Calculated properties

With r2SCAN, we obtain for Ca8Co [Fm-3m, cubic] (+1.5% [110] uniaxial strain) a mean atomic volume of 39 Å³/atom.
Calculations on Hg4PbSe2Te3 [R3m, rhombohedral] with GAM yield a mean atomic volume of 39 Å³/atom.
With PBEsol, we obtain for Zr3PO [R3c] (R3 order with 100% unlike pairs) a mean atomic volume of 17 Å³/atom.
Calculations on Hf3Te2Se [R32] with PET-OMat-S (machine-learned potential) yield a mean atomic volume of 22 Å³/atom.
Calculations on W3Pt [Pm-3n, cubic] (biaxially strained by +2% in the (001) plane) with PET-OMAD-S (machine-learned potential) yield a mean atomic volume of 16 Å³/atom.
With HSE06, we obtain for palladium silicide [P-62m, hexagonal] (biaxially strained by -2% in the (10-10) plane) a mean atomic volume of 14 Å³/atom. As measured, unstrained Pd2Si (P-62m) has a volume of 13.94 Å³/atom (diffraction).
With r2SCAN, we obtain for BaPd2S4 [P21/m, monoclinic] a mean atomic volume of 22 Å³/atom.
With PET-MAD-S 1.6 (machine-learned potential), we obtain for ZnSnP14 [Pnma, orthorhombic] (+1.5% [010] uniaxial strain) a mean atomic volume of 21 Å³/atom.
Calculations on zinc telluride [P63mc, hexagonal] (initial space group P63mc, form 2) with r2SCAN yield a mean atomic volume of 29 Å³/atom. When ZnTe (F-43m) is measured, the volume is 28.22 Å³/atom (diffraction).
Calculations on Fe4CoNi15 [P4/mmm, tetragonal] (-2% [110] uniaxial strain) with PBEsol yield a mean atomic volume of 10 Å³/atom.
Calculations on PdPtNi4B2 [Amm2, orthorhombic] (biaxially strained by +1.6% in the (001) plane) with PBEsol yield a mean atomic volume of 10 Å³/atom.
Calculations on H4Hg2N2BrCl [Pmm2, orthorhombic] (biaxially strained by +1.2% in the (001) plane) with r2SCAN yield a mean atomic volume of 16 Å³/atom.
Calculations on Rb2PbHfSe4 [P-1, triclinic] (P2/m ordered phase) with PET-MAD-S 1.6 (machine-learned potential) yield a mean atomic volume of 30 Å³/atom.
With PBEsol, we obtain for GaSbAl4N2P4 [Cm, monoclinic] a mean atomic volume of 18 Å³/atom.
Calculations on L12 ZrIr3 with PBEsol yield a mean atomic volume of 15 Å³/atom. Measurements on ZrIr3 (Pm-3m) find a volume of 15.33 Å³/atom (diffraction).
With PBEsol, we obtain for Ba2Fe3O5 [Cmmm, orthorhombic] a mean atomic volume of 14 Å³/atom.